DFT results

Formula	Symmetry	Case	experimental value	Functional	Remark	Result
LuCd4O(BO3)3	Cm	on the r2SCAN structure	-	B3LYP	-	theoretical Eg 4.1 eV
BaZnF4	Cmc21	-	-	BEEF-vdW	-	ΔHf -3.3 eV atom⁻¹
Tl2BiP2S7	C2/c	-	-	PBE	-	ΔHf -0.4 eV atom⁻¹
Ba2GdInTe5	Cmc21	-	a = 4.501, b = 20.064, c = 14.078 Å (153 K, diffraction, on the paper's own axes)	PBE	-	a 4.597 Å; unit cell dimension b 20.597 Å
Li2Pd3B	P4332	-	-	revPBE	-	ΔHf -0.5 eV atom⁻¹
9R-BaRuO3	R-3m	-	highest zone-centre phonon 625 cm⁻¹ (9-layer polytype, single crystal, 300 K, Raman scattering)	revPBE	without LO-TO splitting	highest-frequency Γ mode without LO–TO splitting 607 1/cm
A15 V3Ge	Pm-3n	-	formation enthalpy -141.2 kJ/mol (cubic, 298 K)	rev-vdW-DF2	-	ΔHf -0.3 eV atom⁻¹
TiMn2	P63/mmc	-	volume 13.38 Å³/atom (diffraction)	PBEsol	-	mean atomic volume 12 Å³ per atom
rhombohedral TiF3	-	-	-	vdW-DF2	-	net spin moment 0.2 Bohr magnetons per atom
C14 ScOs2	-	-	-	optB88-vdW	-	Os spin magnetic moment ms 0.00 μ_B
hexagonal close-packed Tc	-	-	a = 2.735, c = 4.388 Å (hcp, 298 K)	optB88-vdW	-	a 2.756 Å; unit cell dimension c 4.401 Å
Y2Mo4O15	P21/c	r²SCAN-relaxed geometry	band gap 3.5 eV (monoclinic, powder, UV-vis diffuse reflectance)	G0W0 and the Bethe-Salpeter equation, for the lowest exciton, which may be dark or indirect	-	theoretical Eg,opt 3.94 eV